First-principles data

Formula  Space group  System  Theory  Remark  Result  observed
TaS₂  -  substitutional bismuth on the tantalum site in a sheet, site fraction 1/12  PBEsol  -  a 3.399 angstrom; thickness t measured between outermost atomic centres 3.074 angstrom; average of the 6 shortest interatomic distances from the doping site 2.657 angstrom; relative change in area per atom 4.163 %  -
SnPb₂Si₃Ge₆(101̄0) slab  P31m, No. 157  6.2-Å-thick slab  PBEsol  -  surface energy σ 0.57 J/m^2  -
Cu₂SnBi  P6̄m2, No. 187  neutral bismuth-on-tin antisite defect, relative to the pure elements, supercell of 32 atoms  PET-MAD-S 1.6 (machine-learned potential)  -  energy of formation 0.23 eV  -
Ga2Al2SiO8  C2/m  (001) surface, 22.5 Å film  MACE-MPA-0+D3(BJ) (machine-learned potential)  -  surface energy σ 1.76 J/m^2  -
vacancy-ordered double perovskite Rb₂PtBr₆  -  -  PBE  -  calculated widest gap in the density of states around EF 1.259 eV; calculated energy of the lowest unoccupied state relative to the highest occupied state 1.259 eV  -
SiGe  P1  neutral Si vacancy (site 3 of 6), 24-atom cell  PBE0  doubtful: the cell, or its vacuum, may be too small for this result  calculated widest gap in the density of states around EF 1.301 eV; calculated energy of the lowest unoccupied state relative to the highest occupied state 1.301 eV  Si0.5Ge0.5 (alloy, amorphous): optical gap = 1.43 eV (film, hydrogenated a-Si,Ge:H, about 50 at.% Ge, magnetron sputtered, Tauc plot)
β-Sn3N4  P63/m  -  PBEsol  -  G_Hill 31.37 GPa; E_VRH 86.27 GPa; elastic constant C11 142.8 GPa; elastic constant C12 108.9 GPa; elastic constant C13 71.43 GPa; elastic constant C33 257.8 GPa  Sn3N4 (γ, spinel, Fd-3m): shear modulus = 64 GPa (nanoindentation)
zinc blende ZnTe(110) slab  -  10.9-Å-thick slab  GLLB-SC  -  calculated minimum direct energy gap 2.615 eV  bulk ZnTe (sphalerite, F-43m): band gap = 2.25 eV (at Γ)
MgCdGe₂As₄  I4̄, No. 82  -  PBEsol  -  average volume per atom 24.8 Å3/atom  -
chalcopyrite CuInS₂(110) slab  I4̄2d, No. 122  5.8-Å-thick slab  PBEsol  -  ionization energy 5.21 eV  CuInS2 (I-42d): ionisation energy = 5.05 eV
AuCu₃Sn₄  C2/m, No. 12  substitutional cadmium on the gold site, site fraction 1/4  PBE  -  substitutional energy 0.88 eV  -
ZrTiO₄(110) slab  C2/m, No. 12  10.9-Å-thick slab  rigid-ion Morse (force field)  -  surface energy σ 1.52 J/m^2  -
RbTlTe  Pnma  neutral Tl interstitial, 24-atom cell, from the pure elements  r2SCAN  -  energy of formation 1.30 eV  -
Bi₂Sb₂SeTe₅  Pm, No. 6  sheet, 2L  HSE06  -  calculated minimum direct energy gap 0.746 eV  -
InGa₂Se₃  -  sheet  LAK  doubtful  ionization energy 6.11 eV  -
Sc4AlN5  C2/m  (100) surface, 4.5 Å film  PBE  -  average nearest-neighbour interatomic distance 1.970 angstrom; slab thickness between the outermost nuclei 3.005 angstrom; minimum interatomic distance 1.895 angstrom  -
InGa₇Se₈  P1, No. 1  neutral missing gallium atom (site 4 of 7), supercell size: 32 atoms  PBE+D3(BJ)  -  mean outward displacement of first-shell atoms from the defect site -0.286 angstrom; largest displacement of a host atom 1.303 angstrom  -
orthorhombic CaCl₂  Pnnm, No. 58  substitutional tellurium on the chlorine site, site fraction 1/16  PBEsol  -  substitutional energy 3.64 eV  -
HfZrN₂(112̄0) slab  P6̄m2, No. 187  4.7-Å-thick slab  PBEsol  -  work function Φ 3.72 eV  -
WMoC  Pna2₁, No. 33  -  MACE-MPA-0 (machine-learned potential)  -  G_Hill 128.0 GPa; E_VRH 340.9 GPa; VRH Poisson's ratio 0.332; polycrystalline longitudinal sound velocity 6.295 km s⁻¹; transverse elastic wave velocity in the polycrystal 3.159 km s⁻¹; elastic-constant Debye temperature TD 453.4 K  -
AuIn₂Ag₂  Fmm2, No. 42  -  LDA  -  N(E) within ~0.4 eV of EF 0.280 states/eV per atom  -
Sb2Se2Te  R3m  under -1% of biaxial strain in the (0001) plane  PBE+D3(BJ)  -  a 4.067 angstrom; unit cell dimension c 28.89 angstrom  unstrained Sb2Se2Te (R3m): a = 4.112, c = 29.495 Å (diffraction)
monoclinic HfO₂(010) slab  P2₁/c, No. 14  7.7-Å-thick slab  PBE  -  electron affinity 1.64 eV  HfO2 (phase not stated): electron affinity = 2.7 eV
TiSnS₃Se  P3m1, No. 156  neutral missing selenium atom, relative to the pure elements, supercell of 24 atoms  r²SCAN+rVV10  doubtful: it includes the strain energy of another functional's geometry  energy of formation 1.46 eV  -